Volume: theory against experiment

Li2AgAl (F-43m): calculated: DFT-LDA 14.52 Å³/atom; GGA-PBE 15.67 Å³/atom; r²SCAN 15.43 Å³/atom; PET-MAD-S 1.6 (machine-learned potential) 15.45 Å³/atom; HSE 15.6 Å³/atom | expt.: 16.00 Å³/atom (diffraction)
B2 ScIr (Pm-3m): calculated: DFT-LDA 15.78 Å³/atom; GGA-PBEsol 16.22 Å³/atom; HSE 16.46 Å³/atom; GGA-PBE 16.83 Å³/atom; r²SCAN 16.57 Å³/atom | expt.: 16.48 Å³/atom (diffraction)
CeSbTe (Pnma): calculated: r2SCAN+rVV10 29.97 Å³/atom | expt.: 30.15 Å³/atom (diffraction)
Rb2MoO3(SeO3) (Pnma): calculated: r2SCAN+U 17.47 Å³/atom; r²SCAN 17.47 Å³/atom | expt.: 17.39 Å³/atom (diffraction)